First-principles data

| Formula | Symmetry | Case | Functional | Remark | Result | experimental value |
|---|---|---|---|---|---|---|
| ZrSi$_2$O$_6$ | C222 | - | DFT (PBE) | - | lattice parameter a 5.212 angstrom; unit-cell edge length b 9.968 angstrom; c-axis lattice parameter 6.040 angstrom; density 2.576 g cm⁻³; mean distance to the closest neighbouring atom 1.667 angstrom; minimum distance from O to its nearest neighbors 1.628 angstrom | - |
| Ge$_4$SSe$_2$Te | Pm | Pm ordered phase, 22% dissimilar pairs | r2SCAN meta-GGA | doubtful: it includes the strain energy of another functional's geometry | relative energy taking the Pm atomic ordering with 44% unlike-species pairs as zero -0.600 meV atom⁻¹ | - |
| PbHg$_3$SeTe$_3$ | P4/mmm | - | PBEsol+D3 | doubtful | DOS within ~0.2 eV of E$_F$ 0.465 states/eV per atom | - |
| Ta2S5 | P2/m | at 3 GPa | DFT (PBEsol) | - | calculated band gap 0.0 eV | - |
| MgAu$_2$SiS$_4$ | Pmn2$_1$ | - | DFT (PBE) | - | Debye temperature from elastic constants 139.8 K | - |
| NaLaHf2O6 | I-42m | - | DFT (PBE) | - | harmonic mean of the directional hole effective masses 1.232 m_0 | - |
| Ba$_2$ZrTiO$_6$ | P4/mmm | - | r2SCAN meta-GGA | doubtful: it includes the strain energy of another functional's geometry | formation enthalpy -3.5 eV per atom | - |
| LiBiCl$_4$ | - | two-dimensional crystal, under an in-plane biaxial strain of -1.5% | HSE06@PBE | - | ionization potential (IP) 8.2 eV | - |
| SrTiO$_3$ | Amm2 | -1% biaxial strain parallel to (010) | DFT (PBE) | - | average volume per atom 12 Å³ per atom | unstrained SrTiO3 (Pm-3m): volume = 11.91 Å³/atom (diffraction) |
| Li$_2$SrSiO$_4$ | P3$_1$21 | external pressure of 5 GPa | rigid-ion Morse (force field) | - | average volume per atom 11 Å³ per atom | - |
| WS$_2$ | P-3m1 | - | GFN1-xTB (tight binding) | - | average volume per atom 16 Å³ per atom | WS2 (R3m): volume = 17.74 Å³/atom (diffraction) |
| LaYAl$_2$O$_6$ | P4/mmm | - | DFT (PBE) | - | formation enthalpy -3.3 eV per atom | - |
| cubic LaAlO$_3$ | - | -1% axial strain in the [110] direction | DFT (PBE) | - | average volume per atom 11 Å³ per atom | unstrained LaAlO3 (Pm-3m): volume = 11.11 Å³/atom (diffraction) |
| ZrSn$_3$S$_8$ | C2/m | +1% strain along [010], no Poisson relaxation | PBE0@PBE | - | calculated direct band gap 2.129 eV | - |
| Sr$_2$HfPbO$_6$ | Fm-3m | - | MACE-MPA-0+D3(BJ) (machine-learned potential) | - | bulk modulus B 147 GPa | - |
| Cd$_2$ZnS$_2$Se | P3m1 | - | HSE06@PBE | - | calculated band gap 1.9 eV | - |